First-principles data

At the HSE level, Sr4Ir4Ga2SiGe (I4mm) (remark: doubtful: it includes the strain energy of another functional's geometry) shows a formation energy of -0.69 eV/atom.
At the MS1 level, C7H4BrNSe (P21) (remark: doubtful) shows a direction-averaged hole mass m_h (harmonic mean) of 6.105 m_0.
According to r²SCAN, CsHg2InTe4 (I222) has an a of 7.381 angstrom, a cell parameter along the b axis of 9.235 angstrom, a lattice parameter c of 9.844 angstrom, a D_calc of 5.738 g/cm3 and a mean distance to the closest neighbouring atom of 2.847 angstrom.
At the optB88-vdW level, Cs4Pd2Te3Se (Cmc21) (Cm order with 50% unlike pairs) shows a m_e* of 0.60 m_0.
At the GGA-PBEsol level, Rb2LiAsF6 (Fm-3m) (-2.4% strain applied along the [001] axis) (remark: doubtful) shows a direction-averaged hole mass m_h (harmonic mean) of 2.343 m_0.
According to r²SCAN, Zr2Ti2Fe2As3 (Imm2) has a V/N of 16.0 Å³/atom.
At the GGA-PBEsol level, Pb2BiNbO6 (C2/m) shows a D_calc of 9.099 g/cm3, a mean distance to the closest neighbouring atom of 2.125 angstrom, an a of 10.06 angstrom, a cell parameter along the b axis of 5.863 angstrom, a lattice parameter c of 6.091 angstrom and a cell angle beta (conventional cell) of 124.4 deg.
According to PET-OMAD-S (machine-learned potential), AuCd-type NbPt has a Hill shear modulus of 99.72 GPa, a Hill-averaged Young's modulus of 260.7 GPa, a Poisson's ratio (Hill) of 0.307, a polycrystalline P-wave velocity of 4.883 km s⁻¹, a S-wave velocity of the polycrystalline material of 2.576 km s⁻¹ and a Θ_D (elastic) of 340.9 K.
At the r²SCAN level, LaAgSbF (P4/nmm) (-1% strain applied along the [001] axis) shows an average lateral strain of 0.317 %.
According to HSE, RbCuMnTe2 (I-4m2) has a magnetic moment of 1.00 μB/atom.
At the optB88-vdW level, Hg7Cu (I4/mmm) shows an electronic DOS in a window of about ±0.2 eV centered on the Fermi energy of 0.325 states/eV per atom.
In the lab, unstrained MgCu2SiSe4 (Pmn21) shows a volume of 21.98 Å³/atom (293 K, diffraction). At the HSE level, wurtz-stannite MgCu2SiSe4 (+1% strain applied along the [010] axis) shows a V/N of 22.4 Å³/atom.
According to r2SCAN+D4, Cs2BaF4 (I4/mmm) has a V/N of 27.0 Å³/atom.
According to GGA-PBEsol, RaSrCaFeS6 (F-43m) (magnetic ordering: ferromagnetic) has a magnetic moment of 0.29 μB/atom.
According to MACE-MPA-0 (machine-learned potential), Ba2SnGeO6 (P4/mmm) (biaxially strained by +2.4% in the (001) plane) has a V/N of 14.1 Å³/atom.
According to HSE, AlGa (Cmcm) (remark: doubtful: it relaxed to a cell whose proportions differ from the given one's by over 8%) has a V/N of 18.6 Å³/atom.
According to HSE, SrO2 (I4/mmm) (+2% uniaxial strain along [100], other dimensions held) has a theoretical minimum direct band gap of 4.511 eV, a strain energy E_s of 3.020 meV atom⁻¹ and a uniaxial stress σ (positive in tension) of 3.365 GPa.
According to B1WC, CsKZnPb (Ama2) has a theoretical VBM–CBM gap of 0.95 eV.
According to GGA-PBEsol, Na2CdZnF6 (Fm-3m) (remark: without LO-TO splitting) has a highest optical phonon frequency at Γ of 550 1/cm.
According to HSEsol, Li2Ba2SbBi (P-6m2) (under +4.5% shear between [0001] and [11-20]) has a theoretical VBM–CBM gap of 1.10 eV.
According to LDA, ZnSnGePAs (P1) (biaxially strained by +2% in the (001) plane) has a strain energy E_s of 6.987 meV atom⁻¹ and a mean in-plane stress σ_∥ (positive = tensile) of 2.577 GPa.
According to GGA-PBEsol, BaSrGeS4 (P21/m) has a formation energy of -1.50 eV/atom.
Experimentally, CaCd2P2 (P-3m1) has a band gap of 1.58 eV (powder, photoluminescence). At the TPSS level, CaCd2P2 (P-3m1) shows a theoretical VBM–CBM gap of 0.99 eV.
At the AM05 level, Cr4BC (I422) (biaxially strained by +0.8% in the (001) plane) shows an electronic DOS in a window of about ±0.2 eV centered on the Fermi energy of 0.854 states/eV per atom.
According to GGA-PBEsol, Sn2CrTe2F2 (P-4m2) (remark: not the ground state) has a theoretical VBM–CBM gap of 0.00 eV.
Measurements on Co2FeGe (Fm-3m) find a saturation moment per atom of 1.385 μB (full-Heusler). According to r²SCAN, Heusler Co2FeGe (Fm-3m) has a magnetic moment of 1.50 μB/atom.
At the PBEsol+DMFT level, Ni3CuO (Pm-3m) shows a theoretical VBM–CBM gap of 0.00 eV.
Experimentally, unstrained SmCo3B2 (P6/mmm) has a saturation moment per atom of 0.02 μB. At the PBEsol+SOC level, SmCo3B2 (P6/mmm) (-1.2% strain applied along the [0001] axis) shows a magnetic moment of 0.81 μB/atom.
At the GGA-PBEsol level, NbCu7 (Fm-3m) (biaxially strained by -1.6% in the (001) plane) (remark: doubtful: the cells may be in different spin or electronic states, so their differences needn't come from the stated change) shows a D_calc of 9.073 g/cm3 and an out-of-plane strain normal to (001) of 2.333 %.
According to SevenNet-0 (machine-learned potential), LaScO3 (P2/c) has a softest optical mode frequency at q = 0 (negative if unstable) of -63.62 1/cm.
According to HSE, Pb3Cd2S5 (I4/mmm) has an a of 4.140 angstrom, a lattice parameter c of 28.33 angstrom, a D_calc of 6.885 g/cm3 and a mean distance to the closest neighbouring atom of 2.710 angstrom.
According to r²SCAN, GaS (R-3m) has a direction-averaged hole mass m_h (harmonic mean) of 0.529 m_0.